Task: estimate the DFT-LDA result for Rb2SrSnPbSe4 (space group Cm, no. 8).
Answer: electron effective mass m* 0.30 m_e

Q: What does r2SCAN meta-GGA give for Ga5As4Sb (space group Imm2)?
A: The average volume per atom is 24 Å3/atom.

Q: What does HSE06 hybrid DFT give for HfTi2In (space group Pmmm, no. 47)?
A: The softest optical mode frequency at q = 0 (negative if unstable) is 98.20 cm^-1.

Q: What does DFT (PBEsol) give for Sr3PbS4 (space group P4/mmm, no. 123)?
A: The electron effective mass m* is 0.21 m_e.

Q: What does DFT (PBEsol) give for La2ZnCd (space group Pmm2, no. 25) (on the lattice of La2ZnIn)?
A: The calculated band gap is 0.0 eV.

Task: estimate the HSE06 hybrid DFT result for InAl3P2As2 (space group Amm2, no. 38) (+1.2% uniaxial strain along [100]).
Answer: calculated band gap 1.8 eV

Task: estimate the r2SCAN meta-GGA result for Zn6Se5S (space group P31m).
Answer: density 5.107 g/cm³, average nearest-neighbour interatomic distance 2.404 Å, lattice constant a 6.870 Å, lattice constant c 6.515 Å, avg. distance from S to its 4 NNs 2.348 Å and avg. distance from Se to its 4 NNs 2.452 Å

Task: estimate the r2SCAN meta-GGA result for palladium diarsenide (PdAs2) (space group Pnnm, no. 58).
Answer: EPC constant λ 0.202 and mean free path of electrons at 300 K 17.98 nm

Task: estimate the PET-OMAD-S (machine-learned potential) result for strontium aluminum tantalate (Sr2AlTaO6) (space group C2/m, no. 12).
Answer: average volume per atom 12 Å3/atom

Task: estimate the HSE06 hybrid DFT result for Sr3NbSn2O9 (space group P-3m1) (on the lattice of Ba3NbSn2O9) (remark: without LO-TO splitting).
Answer: highest-frequency Γ mode without LO–TO splitting 720 cm^-1

Task: estimate the LDA+U result for Cs2CoClF5 (space group I4mm).
Answer: maximum atom-resolved spin moment 3.399 μ_B

Task: estimate the DFT (PBEsol) result for Mn2FeMoO6 (space group R3, no. 146) (remark: doubtful).
Answer: lattice constant a 4.937 Å, lattice constant c 14.20 Å, density 5.944 g/cm³ and average nearest-neighbour interatomic distance 1.962 Å
In experiments on it, a = 5.25, c = 13.835 Å (295 K).

Q: What does rev-vdW-DF2 give for SrRhGe3 (space group I4mm, no. 107) (at 10 GPa)?
A: The electronic DOS in a window of about ±0.2 eV centered on the Fermi energy is 0.321 states/eV per atom.

Task: estimate the PET-OMat-S (machine-learned potential) result for CaMgAgY (space group F-43m, no. 216) (remark: without LO-TO splitting).
Answer: highest-frequency Γ mode without LO–TO splitting 216 cm^-1

Task: estimate the r2SCAN meta-GGA result for AlIn2Te2S2 (space group Cm, no. 8) (remark: without LO-TO splitting).
Answer: highest-frequency Γ mode without LO–TO splitting 308 cm^-1

Q: What does HSEsol give for Ag2CdGeSe3Te (space group Cm, no. 8)?
A: The average volume per atom is 27 Å3/atom.